First-principles data

* orthorhombic AgIO3 (silver iodate) (#29), geometry: r2SCAN-rVV10: PBE0 calculated band gap 4.6 eV [experiment: band gap 3.4 eV (approximate value)]
* rhombohedral InNaSe2 (#166): r²SCAN unit cell dimension a 3.997 Å, cell length c 20.880 Å [experiment: a = 3.972, c = 20.89 Å (powder, X-ray diffraction)]
* hexagonal Bi5Ti3Cs (#191): revPBE stiffness matrix element C33 14.3 GPa, stiffness matrix element C44 4.6 GPa, stiffness matrix element C66 19.5 GPa
* double perovskite NbInCa2O6: PBE0 static k value 28 [experiment: Ca(In0.5Nb0.5)O3 (alloy, perovskite): static permittivity 30 (ceramic, microwave frequency)]
* paraelectric antimony sulfide iodide: GGA-PBE (remark: of the electrons alone, at long wavelengths) optical refractive index 2.87, birefringence Δn 1.03 [experiment: SbSI (phase not stated): refractive index 3.2 (single crystal, middle principal value, typical value)]
* orthorhombic HgTlCl3 (#62), geometry: r2SCAN-rVV10: G0W0 and the Bethe-Salpeter equation, for the lowest exciton, which may be dark or indirect calculated optical energy gap 3.90 eV [experiment: band gap 2.74 eV (single crystal, 292 K, optical absorption edge)]
* SbTeI (C2/m): BEEF-vdW calculated band gap 1.0 eV [experiment: SbTeI (phase not stated): optical gap 1.28 eV (in the basal plane, light polarised E perpendicular to c)]
* Pb2V2O5(SeO3)2 (P-1): r²SCAN+D3 E_f -1.7 eV/atom
* body-centered tetragonal niobium dioxide (#88), at the r2SCAN geometry: G0W0 from r²SCAN calculated band gap 1.3 eV [experiment: band gap 0.88 eV]
* rock-salt PbSe (Fm-3m): BLYP unit cell dimension a 6.358 Å [experiment: a = 6.12 Å (cF8)]
* orthorhombic SnSr2Se5 (#18): r²SCAN0 E_f -1.4 eV/atom
* spinel trinickel tetrasulfide: BLYP unit cell dimension a 9.671 Å [experiment: a = 9.48 Å]
* RbOs2O6 (Fd-3m): PBE0 magnetization M 0.0 Bohr magnetons per atom
* FeB-type PtY: rev-vdW-DF2 atomic volume 22 Å3/atom
* Eu (Im-3m): GGA-PBEsol stiffness matrix element C33 20.0 GPa, stiffness matrix element C44 19.9 GPa, stiffness matrix element C66 19.9 GPa
* monoclinic Na2IrO3 (sodium iridate) (#12): B3LYP magnetization M 0.2 Bohr magnetons per atom
* corundum-type titanium sesquioxide (#167): BEEF-vdW magnetization M 0.0 Bohr magnetons per atom
* zinc-blende indium(III) phosphide: HSEsol (remark: of the electrons alone, at long wavelengths) optical refractive index 3.03, birefringence Δn 0.000 [experiment: refractive index 3.17 (at 1500 nm)]
* Mn7SiO12 (I41/acd): BLYP unit cell dimension a 9.621 Å, cell length c 18.899 Å [experiment: a = 9.408 Å (braunite)]
* rock-salt NaBr (Fm-3m): PBE+D3 longitudinal sound speed 3.53 km/s, transverse sound speed c_T 2.02 km/s, Θ_D 223 K [experiment: longitudinal speed of sound 3.33 km/s (298 K), transverse speed of sound 1.89 km/s (at 298 K), Debye temperature 225 K (rocksalt, calorimetric, low-temperature limit)]
* H4B2O4 (P21/c): revTPSS (remark: it relaxed far from the starting structure) calculated band gap 5.4 eV
* hcp lutetium: r²SCAN+D3 B_0 49 GPa [experiment: bulk modulus 47.6 GPa (hcp, 300 K)]
* rock-salt potassium chloride: BLYP (remark: without LO-TO splitting) highest optical phonon frequency at Γ 118 cm⁻¹ [experiment: highest zone-centre phonon 145.4 cm⁻¹]
* cubic Ir2La (#227): MACE-MPA-0 (a learned potential that was trained on PBE), at its own relaxed structure and not DFT's E_f -0.7 eV/atom